First-principles data

Mg2SnSe3 [Immm] | r2SCAN meta-GGA | compression modulus: 60 GPa
ordered In0.5Ga0.5N [P-4m2] | DFT-LDA | lowest zone-center optical phonon frequency (negative if imaginary): 143.9 cm^-1
MgO [Fm-3m] | DFT-LDA | enthalpy of formation: -3.1 eV per atom [experiment: formation enthalpy -601.23 kJ/mol (298 K, combustion calorimetry)]
ordered Sn0.5Si1.5GeC [Amm2] | DFT (PBEsol) | DOS within ~0.2 eV of E_F: 0.218 states/eV per atom
ordered CsGeCl1.5Br1.5 [P-4m2], lattice fixed to that of Cs2Sn2Cl3Br3 | DFT (PBEsol) | theoretical direct band gap: 1.353 eV
ordered PbS0.25Se0.75 [Imma] | SCAN | electron band mass: 0.14 m₀
Sn2ZnO3 [C2/m] | r2SCAN meta-GGA | lattice constant a: 9.500 angstrom | unit cell dimension b: 5.387 angstrom | unit-cell parameter c: 8.212 angstrom | ρ_calc: 5.984 g cm⁻³ | average nearest-neighbour interatomic distance: 2.106 angstrom | angle β between the conventional lattice vectors a and c: 112.1 °
tolbachite (CuCl2) [C2/m] | vdW-DF2 (remark: doubtful; without LO-TO splitting) | highest optical phonon frequency at Γ: 253 cm^-1
ordered In0.5Ga0.5Te [P-6m2] | PBE+D3(BJ) | Hill shear modulus: 16.00 GPa | VRH Young's modulus: 39.67 GPa | elastic stiffness constant C11: 60.31 GPa | elastic stiffness constant C12: 18.75 GPa | elastic stiffness constant C13: 12.01 GPa
Sb2Te3 [R-3m], +1% biaxial strain in the (0001) plane | PBE+D3(BJ) | mean atomic volume: 32 Å³/atom [experiment: unstrained Sb2Te3 (R-3m): volume 31.97 Å³/atom (302 K, diffraction)]
RuIr [P4/mmm] | revPBE | DOS within ~0.2 eV of E_F: 0.957 states/eV per atom | mean magnitude of the group velocity on the Fermi surface: 6.644 10⁵ m/s
Sn3MoSe4Te4 [P3m1] | revPBE | DOS within ~0.4 eV of E_F: 0.485 states/eV per atom
GaBiO4 [P3121] | DFT (PBE) | theoretical bandgap energy: 1.0 eV
Ti2ZrSnO8 [I-4], -1.2% uniaxial deformation along [001] | DFT (PBEsol) (remark: doubtful) | hole effective mass m_h* harmonically averaged over directions: 2.680 m₀
CdO [P42/mnm] | PET-OMAD-S (machine-learned potential) | mean atomic volume: 17 Å³/atom [experiment: CdO (Fm-3m): volume 12.94 Å³/atom (diffraction)]
Mg2CdZn2Se5 [Imm2] | r2SCAN meta-GGA (remark: without LO-TO splitting) | highest optical phonon frequency at Γ: 336 cm^-1
MgSnO2 [P4mm], under 1 GPa | HSE06+D3(BJ) | theoretical direct band gap: 2.703 eV
Cd2AsCl [P3m1] | CHGNet 0.3.0 (machine-learned potential) | mean atomic volume: 31 Å³/atom
ordered Hf0.5Zr0.5Si0.5Ge0.5 [Pmma], lattice fixed to that of HfTiSiGe | MACE-MPA-0 (machine-learned potential) | Hill shear modulus: 52.81 GPa | VRH Young's modulus: 144.9 GPa | Poisson's ratio ν_H in the Hill approximation: 0.371 | speed of sound (longitudinal, polycrystalline): 5.323 km s⁻¹ | polycrystalline shear wave velocity: 2.407 km s⁻¹ | θ_D from the mean sound velocity: 315.1 K
ScB2As3 [P-3m1], under 4.5 GPa | r2SCAN meta-GGA | DOS within ~0.4 eV of E_F: 0.474 states/eV per atom
InF3 [Pm-3m], lattice fixed to that of ScF3 | DFT-LDA | electron band mass: 0.42 m₀
ScNbO4 [P-4m2] | r²SCAN+D3(BJ)-ATM (remark: doubtful) | electron band mass: 0.68 m₀
ordered Ta0.2Nb0.8P [Amm2] | DFT (PBEsol) | theoretical bandgap energy: 0.0 eV
AlInO3 [R3c], -1.5% uniaxial deformation along [11-20] | PBE+D3 | theoretical direct band gap: 2.698 eV
L12 AuCu3, under +2.25% shear between [110] and [001] | DFT (PBEsol) | average nearest-neighbour interatomic distance: 2.617 angstrom | minimum first-shell coordination distance d_min of Cu: 2.617 angstrom | maximum distance from Cu to its first-shell neighbors: 2.659 angstrom
TiMn2 [P63/mmc], +3% uniaxial deformation along [1-100] | DFT (PBEsol) | DOS within ~0.4 eV of E_F: 1.294 states/eV per atom | E(ε) − E(0): 5.112 meV atom⁻¹ | uniaxial stress (+ tensile, − compressive): 4.818 GPa
Sr2HfGeO6 [Fm-3m] | DFT (PBE) | theoretical bandgap energy: 4.7 eV
Zn3SSe2 [Cmc21], biaxially strained by -3% in the (100) plane | HSE06@PBE | theoretical direct band gap: 2.772 eV
AlB2N2P [P3m1] | r2SCAN meta-GGA | lattice constant a: 2.987 angstrom | unit-cell parameter c: 7.422 angstrom | ρ_calc: 3.115 g cm⁻³ | average nearest-neighbour interatomic distance: 1.654 angstrom
ordered In0.5Al1.5O3 [Cm] | r2SCAN meta-GGA | enthalpy of formation: -2.9 eV per atom
ordered Sn0.375Si0.625 [P-43m] | DFT (PBEsol) (remark: without LO-TO splitting) | highest optical phonon frequency at Γ: 424 cm^-1
PtPdNi2 [R3m] | EAM (force field) | compression modulus: 187 GPa